How well do first-principles methods describe NbOBr3 (P-421m)?

Lattice constant a: calculated: r2SCAN+D3(BJ) 11.64 Å; HSE06+D3 11.87 Å | measured: 11.636 Å (X-ray diffraction)
Lattice constant c: calculated: r2SCAN+D3(BJ) 3.893 Å; HSE06+D3 3.909 Å | measured: 3.953 Å (X-ray diffraction)